Compound; Space group; System; observed; Method; Remark; Result
TaNbC; P3m1; (11-20) surface, 4.7 Å film; -; DFT (PBE); -; density of electronic states g(E) within roughly 0.2 eV on either side of the Fermi level 0.797 states/eV per atom
monoclinic TiSn2Se6; C2/m, #12; -; -; PBE+D3(BJ); -; density of electronic states g(E) within roughly 0.2 eV on either side of the Fermi level 0.265 states/eV per atom
monoclinic AlNbO4; -; (100) slab, film thickness 5.8 Å; -; DFT (PBE); -; conduction band minimum below the vacuum level 3.91 eV
tetragonal VIr3; I4/mmm, #139; (100) slab, film thickness 9.5 Å; -; r2SCAN meta-GGA; -; work function Φ 5.01 eV
monoclinic RuIrW2O10; Cm, #8; -; -; DFT (PBE); -; volume per atom 13.3 Å³/atom
alpha-Ta; -; substitutional hafnium atom, 3.12% Hf-doped; -; r2SCAN meta-GGA; -; density of electronic states g(E) within roughly 0.4 eV on either side of the Fermi level 1.253 states/eV per atom
rhombohedral ordered GeTe0.75Se0.25; R3m, #160; -; -; optB88-vdW; doubtful; calculated band-gap energy 0.49 eV
C54 TiSi2; Fddd; (100) surface, 3.6 Å film; bulk TiSi2 (Fddd): band gap 0 eV (a metal, no gap); DFT-LDA; -; calculated band-gap energy 0.00 eV
orthorhombic TiTaAl4; Amm2, #38; (010) slab, film thickness 7.9 Å; -; DFT (PBE); -; work function Φ 4.33 eV
monoclinic ordered Sc0.6Al0.4N; C2/m, #12; (100) slab, film thickness 10.4 Å; -; r2SCAN meta-GGA; -; E_surf 2.03 J/m²
MnZnOTe; P3m1; -; -; SevenNet-l3i5 (machine-learned potential); -; K0 49 GPa
α-SnSe; -; -; SnSe (Fm-3m): volume 27.27 Å³/atom (diffraction); rev-vdW-DF2; -; volume per atom 27.5 Å³/atom
tetragonal ordered GaAs0.2Sb0.8; I-4, #82; -; -; DFT (PBEsol); -; min. optical phonon freq. at Γ (imag. as negative) 67.68 cm-1
AlSb; -; neutral aluminum vacancy defect, 32-atom supercell; -; HSE06 hybrid DFT; doubtful: the moment doesn't fit the electron count, so bands are partly filled on this k-mesh; "net μ_spin per cell 0.749 μ_B; highest spin moment of any atom 0.075 μ_B"
WMoSSe3; Cm; sheet, 2 layers; -; DFT-LDA; doubtful; IP 5.51 eV
orthorhombic ordered Sn0.25Si0.25Ge0.5; I212121, #24; -; -; DFT (PBEsol); -; "density ρ 4.905 g/cc; mean nearest-neighbour distance 2.474 Å; length of lattice vector a 5.835 Å; cell length b 5.838 Å; unit-cell parameter c 11.61 Å; average distance from Ge to its 4 nearest neighbors 2.491 Å"